barium hexafluorogermanate (11-20)/rhombohedral alumina(0001) stack / r2SCAN+rVV10 / ideal work of separation: 0.869 J/m2 / shortest distance across the interface: 1.79 Å / interface dipole: 1.26 eV
ferroelectric LiNbO3 (R3c) / r²SCAN / E_f: -2.80 eV/atom; vs lab value: formation enthalpy -1342 kJ/mol (rhombohedral, powder, 298 K, oxide melt solution calorimetry with thermochemical cycle)